DFT results

r2SCAN+rVV10 predicts that Ca2Ta2O6F [Fd-3m] has a volume per atom of 12 Å³/atom. As measured, it has a volume of 12.86 Å³/atom (diffraction).
HSE06 predicts that the cesium cadmium indium silicide Cs4CdIn2Si20 [P42/mmc] has a volume per atom of 23 Å³/atom.
optB86b-vdW gives Ba8CuZnGa2N8 [Pmmm] a volume per atom of 22 Å³/atom.
r²SCAN predicts that TiGe7O16 [Cmmm] has a volume per atom of 9 Å³/atom.
HSE06+D3 predicts that the barium cadmium antimonide BaCd2Sb2 [Pnma] has a volume per atom of 30 Å³/atom.
HSE06 gives tungsten trioxide [P6] a volume per atom of 14 Å³/atom. As measured, WO3 (P21/c) has a volume of 13.22 Å³/atom (diffraction).
r2SCAN+rVV10 gives La3SnO [Pm-3m] a volume per atom of 26 Å³/atom.
r²SCAN gives the nickel aluminum silicide NiAlSi [F-43m] a volume per atom of 14 Å³/atom.
r²SCAN gives Ta2CdC [P63/mmc] a volume per atom of 15 Å³/atom.
r2SCAN+rVV10 gives alpha-GeTe [R3m] a volume per atom of 27 Å³/atom. In experiments on GeTe (Fm-3m), the volume is 27.16 Å³/atom (diffraction).
r2SCAN+rVV10 gives Ag4Sn [I4/m] a volume per atom of 18 Å³/atom.
r²SCAN gives Ba3Ta6Si4O26 [P-62m] a volume per atom of 14 Å³/atom. Experimentally, it has a volume of 13.98 Å³/atom (diffraction).
r2SCAN+U predicts that Ag4NiCo2MnO8 [P312] has a volume per atom of 11 Å³/atom.
r²SCAN gives CoAl(BO3)2 [R32] a volume per atom of 8 Å³/atom.
r2SCAN+U gives the gadolinium neptunium oxide Gd2NpO6 [Immm] a volume per atom of 13 Å³/atom.
r2SCANh predicts that BaCd(O2)2 [I41/a] has a volume per atom of 16 Å³/atom.
r²SCAN gives PtGe2S [P21/c] a volume per atom of 19 Å³/atom.
r2SCAN+rVV10 gives cristobalite-like germanium diselenide [I-42d] a volume per atom of 27 Å³/atom.
r2SCANh predicts that Bi2MgO6 [P42/mnm] has a volume per atom of 13 Å³/atom.
r²SCAN gives intermetallic SrZnSnBi [I4/mmm] a volume per atom of 29 Å³/atom.
r²SCAN predicts that the scandium rhenium carbide ScRe2C2 [R-3m] has a volume per atom of 12 Å³/atom.
r2SCAN+U gives the manganese vanadium oxide Mn2VO6 [P42/mnm] a volume per atom of 10 Å³/atom.
r²SCAN gives the gallium bismuth antimonide Ga2BiSb2 [P3m1] a volume per atom of 31 Å³/atom.
r²SCAN predicts that the radium technetium oxide RaTcO3 [R-3m] has a volume per atom of 15 Å³/atom.